First-principles data

| Compound | Space group | Case | Theory | Remark | Result | lab value |
|---|---|---|---|---|---|---|
| Co3Ru2Si5(110) | P4/mmm | thickness t = 8.1 Å | r2SCAN meta-GGA | - | WF 4.75 eV | - |
| GeGaSbTe4 | R3m | free-standing 2D crystal, 2 monolayers | rVV10 | doubtful | WF 5.04 eV | - |
| rock-salt TiN | Fm-3m | C substituting for N, 1 in 16 | r2SCAN meta-GGA | - | density of states within about 0.4 eV of the Fermi energy 0.393 states/eV per atom | - |
| wurtzite CdO | - | at a (0001) biaxial strain of -1% | r²SCAN0 | - | computed width of the largest electronic gap close to EF 2.011 eV; computed gap between the highest occupied and lowest unoccupied levels 2.011 eV | unstrained CdO (phase not stated): band gap 0.84 eV (low-temperature data where available) |
| InGaP2 | P3m1 | Pb substituting for In (site 1 of 2), 1 in 8 | DFT (PBEsol) | - | a 8.035 Å; c 6.549 Å; doped-site bond distance d_avg, averaged over the 4 nearest neighbours 2.656 Å; volumetric strain based on volume per atom 0.977 % | - |
| SnCa6GeO2 | Fm-3m | - | MACE-MPA-0 (machine-learned potential) | - | Voigt–Reuss–Hill shear modulus 45.54 GPa; Hill-averaged Young's modulus 109.3 GPa; highest Γ-point phonon frequency of the simulation cell 314.6 cm⁻¹; Ca3SnO–Ca3GeO mixing energy (Pm-3m endmembers as reference) 3.299 meV atom⁻¹; Poisson's ratio from the Hill-averaged bulk and shear moduli 0.200; polycrystalline longitudinal elastic wave velocity vl 5.961 km s⁻¹ | - |
| rutile IrO2(001) | - | thickness t = 6.3 Å | DFT (PBEsol) | - | average nearest-neighbor distance ⟨dNN⟩ 1.909 Å; slab thickness between the outermost nuclei 4.823 Å; shortest interatomic distance 1.885 Å | - |
| WNbS4 | Pmma | neutral sulfur-on-tungsten antisite defect, 24-atom supercell, referenced to the pure elements | PBE+D3(BJ) | - | energy of formation 4.30 eV | - |
| PbSi2N4 | Cc | - | DFT (PBEsol) | - | computed bandgap 0.71 eV | - |
| beta-Zn2BaP2(100) | - | thickness t = 7.9 Å | DFT (PBEsol) | - | electron affinity (EA) 3.60 eV | - |
| Ni3CoSi8 | Pm-3m | neutral silicon-on-nickel antisite defect, supercell of 24 atoms | DFT (PBE) | - | mean outward relaxation of the nearest neighbours around the defect 0.083 Å; maximum host-atom displacement 0.083 Å | - |
| ordered Sn0.5625Si0.4375 | Cm | - | DFT (PBEsol) | - | computed gap between the highest occupied and lowest unoccupied levels 0.000 eV | - |
| phosgenite-type Pb2CO3Br2 | - | selenium incorporated on the bromine sublattice (13-fold site), 1 in every 8 substituted | SCAN | - | maximum site-projected spin moment 0.407 μB | - |
| Ga2S2Te | I41md | neutral S vacancy, 30-atom cell, from the pure elements | PET-OMat-S (machine-learned potential) | - | energy of formation 2.11 eV | - |
| MgH2WO5 | P-1 | - | r2SCAN meta-GGA | doubtful | hole conductivity effective mass (directional harmonic mean) 5.896 m_e | - |
| GeSi2N4 | P2_1/m | vanadium incorporated on the germanium sublattice, 1 in every 4 substituted | DFT (PBE) | doubtful | net spin magnetic moment per cell 1 μB | - |
| Hg2K(110) | Imma | thickness t = 10.8 Å | PET-MAD-S 1.6 (machine-learned potential) | - | surface energy σ 0.32 J/m² | - |
| C15 Co2Nb | Fd-3m | neutral cobalt monovacancy, supercell size: 24 atoms, chemical potential limit: Nb-rich | PET-OMat-S (machine-learned potential) | - | energy of formation 1.60 eV | - |
| Al2InYSc2N6 | P1 | neutral scandium monovacancy (site 2 of 2), supercell of 36 atoms | DFT (PBE) | - | net spin magnetic moment per cell 3 μB; maximum site-projected spin moment 0.509 μB | - |
| layered alpha-AlLiO2(11-20) | - | thickness t = 5.6 Å | DFT (PBEsol) | - | ionisation energy 5.96 eV | - |
| WNi | - | (110)-oriented film, roughly 9 Å in thickness, outermost W sites occupied by Ru | DFT (PBEsol) | - | computed bandgap 0.00 eV | - |
| paramelaconite (Cu4O3) | - | - | r2SCAN meta-GGA | - | density of states within about 0.4 eV of the Fermi energy 0.199 states/eV per atom; spin polarization near the Fermi level -14.65 %; maximum site-projected spin moment 0.583 μB | ordered moment 0.46 μB (single crystal, for Cu, single-crystal neutron diffraction) |
| AlCuNi(010) | Cm | thickness t = 5.5 Å | DFT (PBE) | - | average nearest-neighbor distance ⟨dNN⟩ 2.413 Å; slab thickness between the outermost nuclei 4.365 Å; shortest interatomic distance 2.324 Å | - |
| InSc5N6 | C2/m | - | DFT (PBEsol) | - | computed Eg^dir 1.165 eV | - |